Computed values

Ge<sub>2</sub>Ni (space group C2/m), +3% uniaxial strain along [100] | WC | electronic DOS in a window of about ±0.2 eV centered on the Fermi energy: 0.355 states/eV per atom
L12 Fe3Pt (space group Pm-3m), +0.5% biaxial strain in the (111) plane | r2SCAN meta-GGA | electronic DOS in a window of about ±0.2 eV centered on the Fermi energy: 0.799 states/eV per atom | average Fermi velocity: 3.355 10⁵ m/s | degree of spin polarisation around E<sub>F</sub>: -72.46 % | maximum local spin moment: 3.035 μB | half-trace of the in-plane stress tensor (compression negative): -3.347 GPa; vs experiment: unstrained Fe3Pt (Pm-3m): ordered moment = 2.7 μB (for Fe)
Cu<sub>3</sub>FeHf<sub>4</sub> (space group Pmmm), +0.8% biaxial strain in the (001) plane | r2SCAN meta-GGA (remark: doubtful: a missing or small moment may come from starting with too little spin, or none) | electronic DOS in a window of about ±0.2 eV centered on the Fermi energy: 0.938 states/eV per atom
Ni<sub>3</sub>Pb<sub>4</sub>Pt<sub>2</sub> (space group P3m1), at 9 GPa | DFT-LDA | electronic DOS in a window of about ±0.2 eV centered on the Fermi energy: 0.490 states/eV per atom